Simulation summary

Compound  Symmetry  Functional  Result  lab value
YIrSe3  Pnma  HSE06+D3  ion-clamped dielectric constant 12.61; frequency of the softest optical mode at the Brillouin-zone center 52 cm⁻¹; max. Gamma-point phonon frequency (incl. LO/TO splitting) 274 cm⁻¹  -
Ba2HfO4  I4/mmm  r2SCAN  ion-clamped dielectric constant 4.07; frequency of the softest optical mode at the Brillouin-zone center 86 cm⁻¹; max. Gamma-point phonon frequency (incl. LO/TO splitting) 640 cm⁻¹; mean wavenumber of the polar vibrational modes 138 cm⁻¹  -
thallium indium disulfide-II  -  PBEsol  ion-clamped dielectric constant 10.92; frequency of the softest optical mode at the Brillouin-zone center 46 cm⁻¹; max. Gamma-point phonon frequency (incl. LO/TO splitting) 271 cm⁻¹; mean Born dynamical charge on In 4.16 e; greatest of the three principal refractive indices 3.66  TlInS2 (C2/c): electronic permittivity 6.55 (in the basal plane, 300 K, Wemple-DiDomenico fit to the visible and near-infrared index)
InAlS3  P6_1  r2SCAN  ion-clamped dielectric constant 5.01; frequency of the softest optical mode at the Brillouin-zone center 43 cm⁻¹; max. Gamma-point phonon frequency (incl. LO/TO splitting) 503 cm⁻¹; mean wavenumber of the polar vibrational modes 176 cm⁻¹  -
B2P2O7F2  P-1  r2SCAN  ion-clamped dielectric constant 2.37; frequency of the softest optical mode at the Brillouin-zone center 120 cm⁻¹; max. Gamma-point phonon frequency (incl. LO/TO splitting) 1338 cm⁻¹  -
LiGaAl3P3S2  Cmc2_1  r²SCANh  ion-clamped dielectric constant 5.86; frequency of the softest optical mode at the Brillouin-zone center 53 cm⁻¹; max. Gamma-point phonon frequency (incl. LO/TO splitting) 502 cm⁻¹  -
yttrium zirconate  Ama2  r2SCAN  ion-clamped dielectric constant 4.37; frequency of the softest optical mode at the Brillouin-zone center 71 cm⁻¹; max. Gamma-point phonon frequency (incl. LO/TO splitting) 793 cm⁻¹; mean wavenumber of the polar vibrational modes 182 cm⁻¹; smallest eigenvalue of the total (electronic + ionic) static dielectric tensor 23.7  -
Cs4Al2O4(O2)  C2/m  r²SCAN0  ion-clamped dielectric constant 2.64; frequency of the softest optical mode at the Brillouin-zone center 43 cm⁻¹; max. Gamma-point phonon frequency (incl. LO/TO splitting) 937 cm⁻¹  -
hexagonal lanthanum oxide  -  r2SCAN  ion-clamped dielectric constant 4.45; frequency of the softest optical mode at the Brillouin-zone center 102 cm⁻¹; max. Gamma-point phonon frequency (incl. LO/TO splitting) 558 cm⁻¹  electronic permittivity 4 (refractive index squared)
silica  R32  r2SCAN  ion-clamped dielectric constant 2.05; frequency of the softest optical mode at the Brillouin-zone center 47 cm⁻¹; max. Gamma-point phonon frequency (incl. LO/TO splitting) 1247 cm⁻¹; mean wavenumber of the polar vibrational modes 531 cm⁻¹  SiO2 (amorphous): electronic permittivity 2.15 (high-frequency dielectric constant)
zinc tungstate  P2/c  r²SCANh  ion-clamped dielectric constant 4.61; frequency of the softest optical mode at the Brillouin-zone center 88 cm⁻¹; max. Gamma-point phonon frequency (incl. LO/TO splitting) 923 cm⁻¹  -
Mg2AlTaN4  Pmn21  r2SCAN  ion-clamped dielectric constant 4.75; frequency of the softest optical mode at the Brillouin-zone center 123 cm⁻¹; max. Gamma-point phonon frequency (incl. LO/TO splitting) 876 cm⁻¹  -
LiGaTiGeO6  Cm  r2SCAN  ion-clamped dielectric constant 4.32; frequency of the softest optical mode at the Brillouin-zone center 110 cm⁻¹; max. Gamma-point phonon frequency (incl. LO/TO splitting) 850 cm⁻¹; lowest IR-active phonon frequency 110 cm⁻¹; static birefringence 1.80  -
bismuth pyrotitanate  P3_2  r²SCANh  ion-clamped dielectric constant 5.96; frequency of the softest optical mode at the Brillouin-zone center 17 cm⁻¹; max. Gamma-point phonon frequency (incl. LO/TO splitting) 813 cm⁻¹  -
ordered Hf0.5Zr0.5O2  P2/c  r2SCAN  ion-clamped dielectric constant 4.54; wavenumber of the softest optical phonon 112 cm⁻¹; max. Gamma-point phonon frequency (incl. LO/TO splitting) 777 cm⁻¹  -
La9Al5S21  R3  r2SCAN  ion-clamped dielectric constant 6.07; frequency of the softest optical mode at the Brillouin-zone center 40 cm⁻¹; max. Gamma-point phonon frequency (incl. LO/TO splitting) 494 cm⁻¹; mean wavenumber of the polar vibrational modes 127 cm⁻¹  -
FeNbO4  P21212  HSE06, on the structure from r²SCAN+U  ion-clamped dielectric constant 5.91  -
Rb4Hf4Ge3O16  P1  r²SCANh  ion-clamped dielectric constant 2.46; frequency of the softest optical mode at the Brillouin-zone center 23 cm⁻¹; max. Gamma-point phonon frequency (incl. LO/TO splitting) 862 cm⁻¹  -
Cd2ZnGaSi2As5S  P1  HSEsol  ion-clamped dielectric constant 9.30; frequency of the softest optical mode at the Brillouin-zone center 52 cm⁻¹; max. Gamma-point phonon frequency (incl. LO/TO splitting) 466 cm⁻¹  -
ScAlCTe  Pna21  r2SCAN  ion-clamped dielectric constant 10.44; frequency of the softest optical mode at the Brillouin-zone center 67 cm⁻¹; max. Gamma-point phonon frequency (incl. LO/TO splitting) 836 cm⁻¹; mean wavenumber of the polar vibrational modes 133 cm⁻¹  -
ZnMoN2  P63/mmc  r²SCANh  ion-clamped dielectric constant 12.50; frequency of the softest optical mode at the Brillouin-zone center 55 cm⁻¹; max. Gamma-point phonon frequency (incl. LO/TO splitting) 756 cm⁻¹  -
cubic hafnium tungstate  -  r²SCANh  ion-clamped dielectric constant 3.18; frequency of the softest optical mode at the Brillouin-zone center 39 cm⁻¹; max. Gamma-point phonon frequency (incl. LO/TO splitting) 1059 cm⁻¹  -
rubidium phosphate  Pnma  r2SCAN  ion-clamped dielectric constant 2.42; frequency of the softest optical mode at the Brillouin-zone center 44 cm⁻¹; max. Gamma-point phonon frequency (incl. LO/TO splitting) 1053 cm⁻¹  -
Hf3TeSe5  P31m  r2SCAN  ion-clamped dielectric constant 10.00  -